Computed values

Task: estimate the mBJ result for K3Na3Au6As4 in Cm (remark: doubtful).
Answer: effective mass of electrons 0.24 m0

Q: What does PBEsol give for Ti5SnN8 in R-3m, #166 (using the SnGe5N8 cell parameters)?
A: The computed band-gap energy is 0.65 eV.

Q: What does LDA give for double perovskite TiCa2SiO6 (+4.5% biaxial strain parallel to (001))?
A: The effective mass of electrons is 1.08 m0.

Q: What does PBE give for PdPtW in Imm2, #44 (-1.2% biaxial strain parallel to (001))?
A: The density of electronic states g(E) within roughly 0.2 eV on either side of the Fermi level is 0.555 states/eV per atom and the Fermi-surface average of vF is 5.136 10⁵ m/s.

Q: What does PBE give for CdPbSe2 in P3m1, #156 (remark: doubtful)?
A: The effective mass of electrons is 0.26 m0.

Q: What does PBEsol give for Mn2Y2O7 in Fd-3m, #227 (+2% biaxial strain parallel to (110))?
A: The hole effective mass (harmonic mean over directions) is 1.812 m0, the largest on-site spin moment is 2.808 μB, the E(ε) − E(0) is 9.995 meV per atom and the average in-plane normal stress (+ tensile, − compressive) is 7.488 GPa.

Task: estimate the PBE+U result for Na2MnZnF6 in P4/mmm.
Answer: volume per atom 14.1 Å³/atom

Q: What does PBEsol give for SrAg4Se2I2 in P4/mmm, #123?
A: The effective mass of electrons is 0.51 m0.

Q: What does LDA give for Mn2P2O7 in P21/c, #14 (remark: not the ground state)?
A: The net magnetic moment μ is 0.91 Bohr magnetons per atom.

Task: estimate the PBEsol result for TiZrO4 in R-3m, #166.
Answer: Hill shear modulus 100.5 GPa, polycrystalline Young's modulus (Hill) 267.3 GPa, second-order elastic constant C11 391.3 GPa, second-order elastic constant C12 166.6 GPa and second-order elastic constant C13 225.2 GPa
When TiZrO4 (alloy, Pbcn) is measured, the Young's modulus is 161 GPa (impulse excitation on ceramics of several porosities).

Task: estimate the PBEsol result for O3-type CrNaS2 in R-3m, #166 (-1% biaxial strain parallel to (0001)).
Answer: largest on-site spin moment 2.874 μB, E(ε) − E(0) 1.808 meV per atom and average in-plane normal stress (+ tensile, − compressive) -1.554 GPa
As measured, unstrained CrNaS2 (O3-type layered, rhombohedral, R-3m) has an ordered moment of 3 μB (for Cr, quoted experimental value).

Q: What does optB88-vdW give for Al in Fm-3m (started as R-3m)?
A: The computed band-gap energy is 0.00 eV.
Experimentally, Al (Fm-3m) has a band gap of 0 eV (a metal, no gap).